{"formula": "TlInPb2", "sg": "P4/mmm", "xc": "DFT-r2SCAN", "magnetic moment [μ_B/atom]": 0.0}
{"formula": "BN", "sg": "Imm2", "xc": "r²SCAN, of the electrons alone", "optical anisotropy Δn": 0.441, "optical refractive index": 1.832, "measured": "BN (cubic, F-43m): refractive index 2.12; BN (hexagonal layered (hBN), P63/mmc): size of the birefringence 0.9 (single crystal, at 250 nm, optically negative, imaging spectroscopic ellipsometry)"}
{"formula": "Ho2MgTiO6", "sg": "P21/m", "xc": "DFT-PBEsol", "remark": "4f moments left out", "magnetic moment [μ_B/atom]": 0.0}
{"formula": "Li2NiF4", "sg": "Imma", "xc": "r²SCAN+U", "E_f [eV atom⁻¹]": -2.8}
{"formula": "PdAgBe4", "sg": "F-43m", "xc": "PBEsol with the coupling to phonons", "linear specific heat coefficient [mJ/(mol K²)]": 4.60}
{"formula": "Ba2Mn2AuP3", "sg": "P3m1", "xc": "r²SCAN+rVV10", "theoretical E_gap [eV]": 0.0}
{"formula": "AcAl2H", "sg": "P3m1", "xc": "DFT-r2SCAN", "atomic volume [Å^3/atom]": 21}
{"formula": "anti-Ruddlesden-Popper Ca4Sb2O", "xc": "DFT-r2SCAN", "mass density [g/cm^3]": 3.90, "energy relative to competing phases [meV/atom]": -71, "atomisation energy per atom [eV atom⁻¹]": 4.18}
{"formula": "Li7Si2", "sg": "P-6m2", "xc": "DFT-r2SCAN", "mass density [g/cm^3]": 1.31, "energy relative to competing phases [meV/atom]": 26, "atomisation energy per atom [eV atom⁻¹]": 2.50, "density of states at the Fermi level [per eV per atom]": 0.24, "measured": "Li7Si2 (Pbam): density 1.292 g/cm³"}
{"formula": "Pb2SBr2", "sg": "P-3m1", "xc": "r²SCAN+rVV10", "magnetic moment [μ_B/atom]": 0.0}
{"formula": "Cs3GaWO6", "sg": "P2/m", "xc": "DFT-r2SCAN", "atomic volume [Å^3/atom]": 22}
{"formula": "La3Mg2Ag3Cd(131) surface", "sg": "Amm2", "case": "different surface termination", "xc": "DFT-r2SCAN", "surface energy γ [J m-2]": 0.9}
{"formula": "ThSiS", "sg": "I4/mmm", "xc": "DFT-r2SCAN", "mass density [g/cm^3]": 7.37, "energy relative to competing phases [meV/atom]": -32, "atomisation energy per atom [eV atom⁻¹]": 6.02, "density of states at the Fermi level [per eV per atom]": 0.16, "measured": "ThSiS (tetragonal, P4/nmm): density 7.37 g/cm³ (powder, experimental density)"}
{"formula": "NiSiP", "sg": "P21/c", "xc": "DFT-r2SCAN", "E_f [eV atom⁻¹]": -0.3}
{"formula": "BaZnTh2N4", "sg": "P-3m1", "xc": "r²SCAN+rVV10", "E_f [eV atom⁻¹]": -1.3}
{"formula": "GeSi2O6", "sg": "P42/mnm", "xc": "DFT-r2SCAN", "magnetic moment [μ_B/atom]": 0.0}